Calculated properties

Q: What does PET-MAD-S 1.6 (machine-learned potential) give for smithsonite (ZnCO$_{3}$) (-3.6% uniaxial strain along [0001]) (remark: without LO-TO splitting)?
A: The top optical phonon is 1397 cm⁻¹.
In the lab, unstrained ZnCO3 (R-3c) shows a highest zone-centre phonon of 1408 cm⁻¹ (powder, Raman).

Q: What does DFT-PBEsol give for hexagonal Na$_{3}$Sb (remark: without LO-TO splitting)?
A: The top optical phonon is 200 cm⁻¹.

Task: estimate the PBE+D3(BJ) result for AlBNP [P$\bar{6}$m2] (+4.5% shear strain between [1-100] and [11-20]) (remark: without LO-TO splitting).
Answer: top optical phonon 1028 cm⁻¹

Q: What does SevenNet-0 (machine-learned potential) give for a 2D slab of TiSe$_{2}$ (on the lattice of TiS2) (remark: without LO-TO splitting)?
A: The top optical phonon is 324 cm⁻¹.

Task: estimate the DFT-PBEsol result for SrHfO3 [P4/mbm] (-4.5% biaxial strain in the (110) plane, other dimensions held) (remark: without LO-TO splitting).
Answer: top optical phonon 872 cm⁻¹

Q: What does DFT-PBEsol give for HfZr2TiO8 [C222] (+4.5% shear strain between [010] and [100]) (remark: without LO-TO splitting)?
A: The top optical phonon is 810 cm⁻¹.

Q: What does DFT-PBE give for BeSiN$_{2}$ [P$\bar{6}$m2] (remark: doubtful; without LO-TO splitting)?
A: The top optical phonon is 1026 cm⁻¹.

Task: estimate the PBE+D3(BJ) result for LaAgSeTe [R3m] (remark: doubtful: the cell's symmetry or starting geometry may have kept it from a lower structure; without LO-TO splitting).
Answer: top optical phonon 146 cm⁻¹

Task: estimate the PET-OMat-S (machine-learned potential) result for HfMoN2 [P-6m2] (remark: without LO-TO splitting).
Answer: top optical phonon 600 cm⁻¹

Q: What does GFN1-xTB (tight binding) give for Sn2GeSi5 [Cmm2] (remark: without LO-TO splitting)?
A: The top optical phonon is 468 cm⁻¹.

Q: What does PBE+D3(BJ) give for InAlN2 [P3m1] (remark: without LO-TO splitting)?
A: The top optical phonon is 712 cm⁻¹.

Q: What does rVV10 give for B$_{2}$NP [P$\bar{6}$m2] (remark: without LO-TO splitting)?
A: The top optical phonon is 1322 cm⁻¹.

Q: What does MEAM (force field) give for TiN (at 6 GPa) (remark: without LO-TO splitting)?
A: The top optical phonon is 485 cm⁻¹.

Task: estimate the DFT-PBE result for ordered Ga$_{0.75}$Al$_{0.25}$As [Amm2] (at 4 GPa) (remark: without LO-TO splitting).
Answer: top optical phonon 374 cm⁻¹

Task: estimate the rev-vdW-DF2 result for BN [Fmm2] (-3.6% biaxial strain in the (010) plane) (remark: without LO-TO splitting).
Answer: top optical phonon 1552 cm⁻¹
When unstrained BN (hexagonal, AA' stacking, P63/mmc) is measured, the highest zone-centre phonon is 1367 cm⁻¹ (infrared spectroscopy).

Task: estimate the PET-MAD-S 1.6+D3(BJ) (machine-learned potential) result for marcasite-type RuSb$_{2}$ (remark: without LO-TO splitting).
Answer: top optical phonon 243 cm⁻¹

Task: estimate the MACE-MPA-0 (machine-learned potential) result for 2H-Si (-1.5% biaxial strain in the (0001) plane) (remark: without LO-TO splitting).
Answer: top optical phonon 438 cm⁻¹
In the lab, unstrained Si (4-layer polytype, P63/mmc) shows a highest zone-centre phonon of 516 cm⁻¹ (powder, Raman at room temperature).

Task: estimate the PET-OMAD-S (machine-learned potential) result for Nb$_{5}$Al$_{2}$C$_{3}$ [R$\bar{3}$m] (remark: without LO-TO splitting).
Answer: top optical phonon 636 cm⁻¹

Task: estimate the DFT (LDA) result for Tl$_{2}$SeBr$_{6}$ [Fm$\bar{3}$m] (remark: without LO-TO splitting).
Answer: top optical phonon 233 cm⁻¹

Task: estimate the PET-OMat-S (machine-learned potential) result for Ti$_{2}$NbN$_{3}$ [P$\bar{3}$m1] (remark: without LO-TO splitting).
Answer: top optical phonon 567 cm⁻¹

Task: estimate the DFT-PBE result for HgCdSe2 [P3m1] (on the lattice of HgMgSe2) (remark: without LO-TO splitting).
Answer: top optical phonon 189 cm⁻¹

Task: estimate the GFN1-xTB (tight binding) result for CuPt-ordered Ga$_{0.5}$Al$_{0.5}$As [R3m] (-0.75% uniaxial strain along [0001]) (remark: without LO-TO splitting).
Answer: top optical phonon 327 cm⁻¹

Q: What does DFT-PBE give for Sr$_{2}$NCl [R$\bar{3}$m] (remark: without LO-TO splitting)?
A: The top optical phonon is 374 cm⁻¹.

Q: What does PET-OMat-S (machine-learned potential) give for Pt$_{3}$Ni$_{3}$GeSi$_{2}$ [I$\bar{4}$m2] (remark: without LO-TO splitting)?
A: The top optical phonon is 404 cm⁻¹.

Task: estimate the DFT-PBEsol result for CdHgSTe [P3m1] (-1.5% biaxial strain in the (0001) plane) (remark: without LO-TO splitting).
Answer: top optical phonon 260 cm⁻¹

Task: estimate the MACE-MPA-0+D3(BJ) (machine-learned potential) result for ordered Cd$_{0.5}$Hg$_{0.5}$S [P3m1] (remark: without LO-TO splitting).
Answer: top optical phonon 284 cm⁻¹

Task: estimate the DFT (LDA) result for PbGeO$_{4}$ [Cmmm] (remark: without LO-TO splitting).
Answer: top optical phonon 731 cm⁻¹

Task: estimate the DFT (LDA) result for chalcopyrite AgGaSe$_{2}$ (-3.6% biaxial strain in the (001) plane) (remark: without LO-TO splitting).
Answer: top optical phonon 256 cm⁻¹
In experiments on unstrained AgGaSe2 (I-42d), the highest zone-centre phonon is 254.8 cm⁻¹ (Raman scattering).

Q: What does DFT-PBEsol give for CsYF4 [R-3m] (remark: without LO-TO splitting)?
A: The top optical phonon is 456 cm⁻¹.

Q: What does DFT-PBE give for HfGeO$_{4}$ [P$\bar{4}$m2] (remark: without LO-TO splitting)?
A: The top optical phonon is 708 cm⁻¹.

Q: What does SevenNet-0 (machine-learned potential) give for L10 FePt [P4/mmm] (-1% biaxial strain in the (001) plane) (remark: without LO-TO splitting)?
A: The top optical phonon is 137 cm⁻¹.

Q: What does AM05 give for ordered ZnSe$_{0.5}$Te$_{0.5}$ [R3m] (remark: without LO-TO splitting)?
A: The top optical phonon is 210 cm⁻¹.